When MgZn3O4 (magnesium zinc oxide) (space group P3m1, trigonal) (-3% uniaxial strain along [0001]) is calculated with GW (G0W0 from PBE), the calculated direct gap Eg,dir is 2.618 eV. Experimentally, MgZn3O4 (alloy, P63mc) has a band gap of 3.83 eV (film, optical absorption). We ran SevenNet-0 (machine-learned potential) on Ba2BiSbS6 (space group C2/m, monoclinic) (remark: without LO-TO splitting) and found that its ω_max(Γ) is 308 cm⁻¹. When GeSi3O8 (space group C2/m) is calculated with r²SCAN+D3(BJ), the reciprocal of the direction-averaged inverse hole effective mass is 1.305 m_0. When SnGeO2 (space group P4/nmm, tetragonal) (-1.5% biaxial strain in the (001) plane) is calculated with HSE06@PBE, the calculated direct gap Eg,dir is 2.769 eV. We ran PBE on RuBiO3 (ruthenium bismuth oxide) (space group Pm-3m, cubic) and found that its mean atomic volume is 12.6 Å3/atom. When MoPt2Si3 (molybdenum platinum silicide) (space group Pmc2_1, orthorhombic) is calculated with PBEsol, the longest Mo bond length in the first coordination shell is 2.913 Å. We ran HSE06@PBE on Cs2Nb2I3Br3 (space group Amm2, orthorhombic) (+1% biaxial strain in the (001) plane) and found that its calculated energy band gap is 1.44 eV. We ran PBE on Zr2NbWC4 (zirconium niobium tungsten carbide) (space group C2/m, monoclinic) (-2.4% uniaxial strain along [100]) and found that its DOS near EF (about ±0.2 eV) is 0.352 states/eV per atom. We ran LDA on SnGe (space group P63mc) (remark: doubtful) and found that its DOS near EF (about ±0.2 eV) is 0.044 states/eV per atom. When Al5Sb4As (space group I-4) is calculated with r2SCAN, the bulk modulus B0 is 59 GPa. When LiInO2 (space group I41/amd) (-1.2% biaxial strain in the (001) plane) is calculated with GLLB-SC, the calculated direct gap Eg,dir is 4.509 eV. We ran PBEsol on defect chalcopyrite mercury gallium selenide and found that its electron effective mass m* is 0.10 m_0. We ran r2SCAN on the Nb-Mo compound NbMo (space group Cmmm, orthorhombic) (+1.5% biaxial strain in the (100) plane) and found that its a is 3.188 Å, its b-axis length is 4.664 Å, its lattice constant c is 4.573 Å, its ρ is 9.225 g/cc, its average nearest-neighbor distance ⟨dNN⟩ is 2.787 Å and its smallest first-neighbour distance of molybdenum is 2.787 Å. When MoTiN2 (molybdenum titanium nitride) (space group P-6m2, hexagonal) is calculated with PET-MAD-S 1.6 (machine-learned potential), the bulk modulus B0 is 239 GPa. We ran LDA on ZrTi3O8 (zirconium titanium oxide) (space group P-4m2, tetragonal) (+1.2% biaxial strain in the (001) plane) and found that its calculated energy band gap is 1.82 eV. We ran PBEsol on Pb4SeTe3 (space group R-3m, rhombohedral) (+3% uniaxial strain along [11-20], other dimensions held) and found that its calculated direct gap Eg,dir is 0.679 eV. We ran PBE+U on Ho2Gd2B2C3 (space group Pbam, orthorhombic) and found that its formation energy is -0.26 eV per atom. We ran RPBE on sudburyite (palladium antimonide) (space group P6_3/mmc, hexagonal) (started as P63/mmc) and found that its DOS near EF (about ±0.2 eV) is 0.480 states/eV per atom and its mean Fermi speed is 7.598 10⁵ m/s. When Hf3TiO8 (hafnium titanium oxide) (space group P4/mmm, tetragonal) (on the lattice of Hf3ZrO8) is calculated with PBE (remark: doubtful), the reciprocal of the direction-averaged inverse hole effective mass is 0.661 m_0. We ran PBE+D4 on KLiTe2 (potassium lithium telluride) (space group P6_3/mmc, hexagonal) (at 0.5 GPa) and found that its mean atomic volume is 32.8 Å3/atom. When GaAlO3 (space group R-3) (R-3 order with 38% unlike pairs) is calculated with LDA (remark: doubtful: it includes the strain energy of another functional's geometry), the configurational energy relative to the ordered R32 structure containing 75% unlike pairs is -4.015 meV per atom. When the Co-Ni-Al compound Co2Ni2Al3 (space group R-3m, rhombohedral) (+2.4% biaxial strain in the (0001) plane) is calculated with PBEsol (remark: doubtful), the largest atomic spin magnetic moment is 0.023 μB, the elastic strain energy is 25.48 meV per atom, the direction-averaged in-plane stress σip (positive for tension) is 7.598 GPa and the spin polarisation near the Fermi level is -42.73 %. We ran PET-OMAD-S (machine-learned potential) on Al2NP (space group R3m) (+1% uniaxial strain along [1-100]) and found that its elastic strain energy is 0.723 meV per atom and its stress along the uniaxial loading direction (positive for tension) is 1.453 GPa. When NbSSe (space group P-3m1) is calculated with PBE+D3(BJ), the mean atomic volume is 20.0 Å3/atom. When MgF2 (space group P3121) is calculated with PET-OMat-S (machine-learned potential), the mean atomic volume is 22.4 Å3/atom. Experiment gives MgF2 (P42/mnm) a volume of 10.73 Å³/atom (diffraction). We ran LDA on SrNb2C2 (strontium niobium carbide) (space group P2/m, monoclinic) (-2% biaxial strain in the (010) plane) and found that its DOS near EF (about ±0.2 eV) is 0.456 states/eV per atom. We ran PBEsol on NiFe (space group P-6m2) and found that its net magnetization is 1.54 Bohr magnetons per atom. Experiment gives Fe0.5Ni0.5 (alloy, Fm-3m) a saturation moment per atom of 1.69 μB (experimental value quoted from Swartzendruber et al.). When W3MoS6Se2 (space group Imm2, orthorhombic) is calculated with GFN1-xTB (tight binding), the calculated direct gap Eg,dir is 1.153 eV. We ran PET-MAD-S 1.6 (machine-learned potential) on CuBiCl4 (copper bismuth chloride) (space group R-3m, rhombohedral) and found that its elastic modulus C11 is 37.10 GPa, its elastic modulus C12 is 28.13 GPa, its elastic modulus C13 is 27.09 GPa, its elastic modulus C33 is 32.98 GPa and its elastic modulus C44 is 12.62 GPa. When L12 Pd3Au (space group Pm-3m) (+2% biaxial strain in the (110) plane, other dimensions held) is calculated with PET-OMAD-S (machine-learned potential) (remark: without LO-TO splitting), the ω_max(Γ) is 193 cm⁻¹. We ran SCAN on PbSi2N4 (space group Cc) and found that its electron effective mass m* is 0.25 m_0. We ran rev-vdW-DF2 on ZrSnS3Se (space group P3m1, trigonal) (+1.5% biaxial strain in the (0001) plane) and found that its mean atomic volume is 24.1 Å3/atom.